DFT results

Calculations on HfNi2Si3 in I4/mmm with r2SCAN yield an average volume per atom of 15.2 A^3/atom.
Calculations on monoclinic zirconium(IV) oxide in P21/c with r2SCANh yield a calculated lowest direct bandgap of 5.09 eV, a calculated E_gap with SO coupling of 5.05 eV, a mass density of 5.81 g cm⁻³ and a decomposition energy (negative if stable) of -370 meV atom⁻¹. As measured, it has a smallest direct gap of 5.3 eV (monoclinic, electron energy loss spectroscopy), a band gap of 5.5 eV and a density of 5850 kg/m³ (monoclinic baddeleyite, 298 K).
With a photodiode's simulation (drift-diffusion, with HSE06's gap and carriers and r2SCAN+rVV10's spectrum), we obtain for CsBeSbSe3 in P21/c (wavelength: 940, thickness: 600, diameter: 5, bias: 1.2, gap: HSE06, bands: hse06) (remark: for evenly absorbed light, since the calculation absorbs none) a photodiode cut-off frequency of 0.48 GHz and a J_sat of 148.3 A/cm².
Calculations on a (112)-oriented MnAl2Si surface in P42/mnm (non-spin-polarized) with r2SCAN yield an E_surf of 1.91 J/m².
Calculations on a (100)-oriented Ag2HgSiS4 surface in Pna21 with r2SCAN yield an E_surf of 0.19 J/m².
With r2SCAN, we obtain for the (001) surface of CuGa3As2Se2 in P-4m2 an E_surf of 0.34 J/m².
With r2SCAN, we obtain for PuGe3 in Pm-3m a mass density of 9.94 g cm⁻³, a decomposition energy (negative if stable) of 16 meV atom⁻¹, an atomisation energy per atom of 4.11 eV/atom and a density of states at the Fermi energy of 0.79 per eV per atom. In experiments on it, the density is 10.07 g/cm³ (AuCu3 type, X-ray).
With r2SCAN, we obtain for Ba2PaO4 in Pbam an average volume per atom of 18.6 A^3/atom.